Simulation summary

Task: estimate the HSE06 result for tetragonal Ba₄Bi₂O (I4mm).
Answer: theoretical minimum direct energy gap 1.07 eV

Task: estimate the HSE06 result for rhombohedral CdMnTe₂ (R3m).
Answer: theoretical minimum direct energy gap 2.27 eV and theoretical band gap including spin-orbit coupling 2.11 eV
Measurements on CdMnTe2 (alloy, F-43m) find a band gap of 2.2 eV (293 K, optical absorption edge) and a band gap of 2.1 eV (293 K, optical absorption edge).

Q: What does HSE06 give for Ag2BeSiS4 (I-4)?
A: The theoretical minimum direct energy gap is 3.52 eV and the theoretical band gap including spin-orbit coupling is 3.37 eV.

Q: What does HSE06 give for monoclinic LaBi₃S₆ (P2₁/m)?
A: The theoretical minimum direct energy gap is 2.03 eV.

Q: What does HSE06 give for rhombohedral YMoF₆ (R3̄)?
A: The theoretical minimum direct energy gap is 4.48 eV.

Task: estimate the HSE06 result for Ba3AlF9 (Pnma).
Answer: theoretical minimum direct energy gap 8.95 eV

Task: estimate the HSE06 result for tetragonal MgCdSi₂P₄ (I4̄).
Answer: theoretical minimum direct energy gap 2.11 eV and theoretical band gap including spin-orbit coupling 2.10 eV

Q: What does HSE06 give for monoclinic KSbS₂ (C2/c)?
A: The theoretical minimum direct energy gap is 2.25 eV and the theoretical band gap including spin-orbit coupling is 2.13 eV.
As measured, KSbS2 (C2/c) has a band gap of 1.67 eV (polycrystal, 300 K, database entry flagged as not calculated).